As measured, AlAs (F-43m) has a volume of 22.67 Å³/atom (diffraction). CHGNet 0.3.0 (machine-learned potential) predicts that NiAs-type AlAs [P63/mmc] has an atomic volume of 18.6 Å³/atom.
DD-r2SCANH gives C₈H₁₆N₂O₈S₂ [P-1, no. 2] (under 1.5 GPa) a theoretical bandgap of 6.55 eV.
HSE06+D3(BJ) predicts that HfTi₂S₄Se₂ [Cm, no. 8] has a theoretical bandgap of 0.69 eV.
MACE-MPA-0 (machine-learned potential) predicts that CdZnMg₂SeTe₃ [Pm, no. 6] has a G_VRH of 14.37 GPa, a VRH Young's modulus of 38.25 GPa, a Poisson's ratio ν_H in the Hill approximation of 0.331, a longitudinal sound velocity v_l (polycrystalline) of 3.575 km/s, a v_t (polycrystal) of 1.799 km/s and a θ_D from the mean sound velocity of 188.9 K.
r2SCAN meta-GGA gives SnSc₅Te₄ [I4/m, no. 87] a crystallographic density D_x of 5.525 g/cm^3, a mean NN distance of 2.899 angstrom, a lattice parameter a of 9.336 angstrom, a unit cell dimension c of 5.890 angstrom and a ⟨d_NN⟩ (Te site, 6-fold coordination) of 2.968 angstrom.
SevenNet-0 (machine-learned potential) gives Ti₂Mg₂SrO₇ [Cm, no. 8] (Cm ordering, 50% unlike pairs) an atomic volume of 11.6 Å³/atom.
HISS predicts that Rh₄Nb₄As₃P [Pm, no. 6] has a theoretical bandgap of 0.00 eV.
HSE06 hybrid DFT predicts that Ba2Cu2Cr2TeS5 [Pm] has a net magnetic moment μ of 0.50 μ_B/atom.
HSE06 hybrid DFT predicts that NiCo₄Fe [P6/mmm, no. 191] (with the lattice vectors of FeCo₄Pt) has a density of states within about 0.2 eV of the Fermi energy of 0.397 states/eV per atom, a spin polarisation in the vicinity of the Fermi level of -50.63 % and a largest local magnetic moment (spin contribution) of 3.289 μB.
DFT (PBEsol) predicts that Au₃Pd₄V [Fmmm, no. 69] (-2% (001) biaxial strain) has a density of states within about 0.4 eV of the Fermi energy of 0.779 states/eV per atom, a largest local magnetic moment (spin contribution) of 1.288 μB and a mean in-plane stress σ_∥ (positive = tensile) of -4.119 GPa.
MEAM (force field) gives NiFe₂Mn [P4/mmm, no. 123] a frequency of the lowest Γ-point optical mode (negative values denote imaginary frequencies) of 126.8 cm-1.
MS1 gives Sr2AgHgBi2 [P3m1] (+1.5% biaxial strain in the (0001) plane, other dimensions held) a theoretical bandgap of 0.00 eV.
rMS-RPBEl gives RuCoCuAl [P4mm] (+4.5% shear strain between [001] and [110]) a density of states within about 0.2 eV of the Fermi energy of 0.902 states/eV per atom, a ⟨v_F⟩ of 2.876 10⁵ m/s, a spin polarisation in the vicinity of the Fermi level of -44.76 % and a largest local magnetic moment (spin contribution) of 1.237 μB.
PET-OMAD-S (machine-learned potential) predicts that Cd2GeSiN4 [I-42m] (+3% biaxial strain in the (001) plane) has an atomic volume of 12.7 Å³/atom.
revTPSS predicts that Nb₂SiC [P6₃/mmc, no. 194] has a density of states within about 0.2 eV of the Fermi energy of 0.344 states/eV per atom.
DFT-LDA gives Au₂InSb [P4/mmm, no. 123] (under uniaxial strain of +1% in the [100] direction) a density of states within about 0.2 eV of the Fermi energy of 0.406 states/eV per atom and a ⟨v_F⟩ of 10.49 10⁵ m/s.
MS-PBEl predicts that V₂B [I4/mcm, no. 140] has a density of states within about 0.2 eV of the Fermi energy of 0.576 states/eV per atom.
Experiment gives CCl3F3Si (C2/m) at ambient pressure a volume of 21.24 Å³/atom (diffraction). BEEF-vdW gives CCl₃F₃Si [C2/m, no. 12] (under 1 GPa) an atomic volume of 20.4 Å³/atom.
SevenNet-l3i5 (machine-learned potential) predicts that Cr5Mo4Fe [P4/mmm] has a compression modulus of 216 GPa.
In experiments on unstrained GaAgS2 (chalcopyrite, I-42d), the refractive index is 2.32. HSE06 hybrid DFT gives tetragonal GaAgS₂ (+2.4% (100) biaxial strain) a strong-absorption edge at α = 10 × 10⁴ cm⁻¹ of 3.476 eV, a spectral reflectance at 589 nm of 19.85 %, a refractive index n (λ = 589 nm) of 2.607, a k (589 nm) of 0.002, a refractive index n (λ = 193 nm) of 2.495 and a k (193 nm) of 1.369.
HSE06 hybrid DFT predicts that BiGdSO₂ [Cm, no. 8] has a net magnetic moment μ of 1.40 μ_B/atom.
r2SCAN meta-GGA predicts that NiPdCaSrAs₄ [P1, no. 1] (under uniaxial strain of +1% in the [100] direction) has a density of states within about 0.4 eV of the Fermi energy of 0.368 states/eV per atom, a strain-induced change in total energy of 0.332 meV atom⁻¹ and a uniaxial stress (tension positive) of 0.552 GPa.
DFT (PBEsol) gives BiLa₄SbS₄ [P4/mmm, no. 123] a crystallographic density D_x of 5.705 g/cm^3, a mean NN distance of 2.958 angstrom, a lattice parameter a of 4.539 angstrom, a unit cell dimension c of 14.34 angstrom and a ⟨d_NN⟩ (La site, 4-fold coordination) of 2.750 angstrom.
DFT (PBEsol) predicts that Pd₄Pt₂La₂B [I4/mmm, no. 139] (-2% (001) biaxial strain) has a density of states within about 0.2 eV of the Fermi energy of 0.371 states/eV per atom, a strain-induced change in total energy of 8.757 meV atom⁻¹ and a mean in-plane stress σ_∥ (positive = tensile) of -4.539 GPa.